First-principles data

We ran PET-OMAD-S (machine-learned potential) on InGaAl2N4 (Pm) (1/1 superlattice) and found that its atomic volume is 12 Å3/atom.
We ran DFT (PBE) on Al2GaP2As (Imm2) and found that its atomic volume is 22 Å3/atom.
We ran PET-OMat-S (machine-learned potential) on Fe2Co2PdPtNi2 (R3m) (1/1 superlattice) and found that its atomic volume is 12 Å3/atom.
We ran MACE-MPA-0 (machine-learned potential) on CoNi3Al4Si4 (P21/m) (4/4 superlattice) and found that its atomic volume is 14 Å3/atom.
We ran r2SCAN meta-GGA on SiGe (Pmma) (2/2 superlattice) and found that its atomic volume is 21 Å3/atom.
We ran DFT (PBE) on FePt2Ni (P4/mmm) and found that its atomic volume is 14 Å3/atom.
We ran DFT (PBEsol) on CrFeTe2 (Pmma) (1/1 superlattice) (remark: not the ground state) and found that its atomic volume is 19 Å3/atom.
When SrCaFe2O4 (P4/mmm) (2/2 superlattice) is calculated with DFT (PBEsol), the atomic volume is 12 Å3/atom.
We ran DFT (PBEsol) on MgLa2O4 (I4/mmm) and found that its atomic volume is 13 Å3/atom.
We ran DFT (PBE) on Ti4Al2CN (P-3m1) (1 + 1 superlattice) and found that its atomic volume is 14 Å3/atom.
We ran Stillinger-Weber (force field) on CdZnSeS (Pmm2) (3/3 superlattice) and found that its atomic volume is 24 Å3/atom.
We ran DFT (PBE) on MgGeAs2 (I-42d) and found that its atomic volume is 26 Å3/atom.
We ran EAM (force field) on Fe4CoNiPt2 (Pmmm) (1/1 superlattice) and found that its atomic volume is 12 Å3/atom.
We ran DFT (PBE) on ZnO and found that its atomic volume is 12 Å3/atom. In the lab, it shows a volume of 11.90 Å³/atom (293 K, diffraction).
We ran DFT (PBE) on Ti2CoCu (P4/nmm) and found that its atomic volume is 14 Å3/atom.
We ran PET-OMat-S (machine-learned potential) on SnGeC2 (P63mc) and found that its atomic volume is 14 Å3/atom.
When Hf2CN (C2/m) is calculated with r2SCAN meta-GGA, the atomic volume is 12 Å3/atom.
We ran PET-MAD-S 1.6 (machine-learned potential) on BiSb (P21/m) (4/4 superlattice) and found that its atomic volume is 34 Å3/atom.
We ran DFT (PBEsol) on Sn4TeSeS6 (C2) (1/1 superlattice) and found that its atomic volume is 29 Å3/atom.
When HfZrW2N4 (P-6m2) (1/1 superlattice) is calculated with MACE-MPA-0 (machine-learned potential), the atomic volume is 11 Å3/atom.
When CuGaSeS (P-4) (2/2 superlattice) is calculated with PET-OMAD-S (machine-learned potential), the atomic volume is 20 Å3/atom.
We ran PET-OMat-S (machine-learned potential) on Ga3AlP2Sb2 (Cm) and found that its atomic volume is 25 Å3/atom.
When In4AlGaN6 (Pm) (1 + 1 superlattice) is calculated with GFN1-xTB (tight binding), the atomic volume is 16 Å3/atom.
We ran DFT (PBE) on InAlPAs (Pm) and found that its atomic volume is 25 Å3/atom.